Formula & Space group & Functional & K_0 [GPa] & expt. \\
\hline
Na2ZnTe2 & P21/c & SevenNet-l3i5 (machine-learned potential) & 20 & - \\
CsKNO8Br & I-4m2 & SevenNet-0 (machine-learned potential) & 18 & - \\
PtPdSi2 & Cc & PET-MAD-S 1.6 (machine-learned potential) & 162 & - \\
ordered Ga0.25Al0.75N & P-43m & SevenNet-l3i5 (machine-learned potential) & 189 & - \\
InN & F-43m & optB88-vdW & 112 & InN (wurtzite, P63mc): bulk modulus 125.5 GPa (X-ray diffraction) \\
zinc-blende ZnSe & - & PET-OMAD-S+D3(BJ) (machine-learned potential) & 67 & bulk modulus 64.9 GPa (polycrystal, ultrasonic pulse-echo overlap) \\
CaMgZnN2 & P2/c & MACE-MPA-0 (machine-learned potential) & 111 & - \\
Be2Ir4GaAl & R-3m & PET-OMat-S (machine-learned potential) & 236 & - \\